Computed values

compound  symmetry  case  functional  remark  result  experimental value
cubic SrTiO3  Pm-3m  -  MACE-MPA-0+D3(BJ) (machine-learned potential)  -  isotropic shear modulus μ (Hill approximation) 113.3 GPa; Hill Young's modulus E$_H$ 281.0 GPa; elastic modulus C$_{11}$ 332.5 GPa; elastic modulus C$_{12}$ 103.5 GPa; elastic modulus C$_{44}$ 112.6 GPa  shear modulus 112.8 GPa (pulse-echo ultrasonics at ambient conditions), Young's modulus 285 GPa, C11 316 GPa (cubic perovskite), C12 100.64 GPa (cubic, single crystal, 298 K), C44 121.5 GPa (cubic, single crystal, 298 K, adiabatic)
zinc-blende GaP  F-43m  -  PET-MAD-S 1.6+D3(BJ) (machine-learned potential)  -  heat of formation -0.52 eV per atom  formation enthalpy -24 kcal/mol, or -0.52 eV/atom (298 K)
GeSiN$_2$O (100)  P2$_1$  9.6 Å film  HSE06@PBE  -  calculated VBM–CBM gap 4.41 eV  -
1T-PtSe$_2$  -  two-dimensional (2D) nanosheet, 2 layers  PBE+D3(BJ)  -  mean nearest-neighbour (NN) spacing 2.518 Å; thickness excluding van der Waals radii 7.602 Å; average layer spacing d$_{avg}$ 4.978 Å  -
AlCl3  C2/m  sheet, 2 layers  rev-vdW-DF2  -  conduction-band effective mass 1.18 mₑ  -
TiMo$_3$S$_4$Se$_4$  Pmm2  neutral vacancy on the selenium sublattice (next to 1 Mo and 2 Ti), 24-atom cell, from the pure elements  rev-vdW-DF2  -  defect formation enthalpy ΔH$_f$ 1.76 eV  -
InGa$_2$N$_3$  Cmc2$_1$  magnesium at the indium position, 1 in 4  DFT-PBEsol  -  substitution energy -0.28 eV  -
GeSi$_3$O$_8$  C2  neutral germanium-on-silicon antisite (site 1 of 2), 24-atom cell, from the pure elements  MACE-MPA-0 (machine-learned potential)  -  defect formation enthalpy ΔH$_f$ 3.60 eV  -
WMo$_2$N$_3$  P$\bar{6}$m2  -  PET-MAD-S 1.6 (machine-learned potential)  without LO-TO splitting  highest optical phonon frequency at Γ 526 cm^-1  -
Nb3C2  P4/mbm  -  SCAN  -  DOS within ~0.4 eV of E$_F$ 0.426 states/eV per atom  -
Ti$_4$MoN$_5$  C2/m  carbon at the nitrogen position (next to 2 Mo and 4 Ti), 1 in 15  DFT-r2SCAN  -  DOS within ~0.4 eV of E$_F$ 0.377 states/eV per atom  -
Ta$_2$Mo$_2$SSe$_7$  P3m1  -  optB88-vdW  -  heat of formation -0.83 eV per atom  -
Mo (110)  -  8.9 Å film  revPBE  -  DOS within ~0.2 eV of E$_F$ 0.964 states/eV per atom  -
Sb$_2$S$_3$  R$\bar{3}$m  two-dimensional (2D) nanosheet, 3 layers  PBE+D3(BJ)  -  mean nearest-neighbour (NN) spacing 2.705 Å; thickness excluding van der Waals radii 24.66 Å; average layer spacing d$_{avg}$ 9.085 Å  -
CdMnS$_2$  R3m  indium at the manganese position, 25% In  DFT-PBEsol  -  total magnetic moment per cell 14.03 μB; maximum local spin moment 4.031 μB  -
β-Ga2O3  C2/m  (100) surface, 17.9 Å film  DFT-PBE  -  E$_{vac}$ − E$_{VBM}$ 7.01 eV  -